Y3AlTe6 in #148, 1 GPa / LC-ωPBE / calculated band gap: 5.09 eV
B7N2P2As3 in #8 / LDA / calculated band gap: 0.66 eV
LiAlSe2 in I-42d / HSE / calculated band gap: 4.00 eV [experiment: LiAlSe2 (Pna21): band gap 3.6 eV (powder, optical band gap)]
Ca3Re2O7 in I4/mmm / r2SCAN+rVV10 / calculated band gap: 0.00 eV